Simulation summary

We ran PBE+D3(BJ) on ordered InSe<sub>0.5</sub>S<sub>0.5</sub> [P-3m1] and found that its directional harmonic mean hole mass ⟨1/m<sub>h</sub>*⟩⁻¹ is 0.187 m0.
We ran DFT (PBEsol) on In<sub>2</sub>GaN<sub>3</sub> [P3m1] and found that its volume is 14 Å3/atom.
When Fe<sub>3</sub>C<sub>2</sub> [I4/mmm] ((001) in-plane biaxial strain of +1%) is calculated with DFT (PBE), the lattice strain perpendicular to the (001) planes is -0.540 %.
We ran PET-OMat-S (machine-learned potential) on ordered Sc<sub>0.5</sub>Al<sub>0.5</sub>N [P-6m2] and found that its volume is 12 Å3/atom.
When fcc Co is calculated with DFT (PBEsol), the volume is 10 Å3/atom. Measurements on it find a volume of 11.13 Å³/atom (diffraction).
When SrZnSn<sub>2</sub>O<sub>6</sub> [P4/mmm] is calculated with DFT-LDA (remark: doubtful: it includes the strain energy of another functional's geometry), the formation energy is -1.9 eV per atom.
We ran GW (G₀W₀@PBE) on LiOH [P4/nmm] (-0.8% axial strain in the [110] direction) and found that its calculated bandgap is 7.5 eV.
When BaCaC2O6 [R-3m] is calculated with MACE-MPA-0 (machine-learned potential), the volume is 15 Å3/atom. Experiment gives BaCaC2O6 (P21) a volume of 13.45 Å³/atom (diffraction).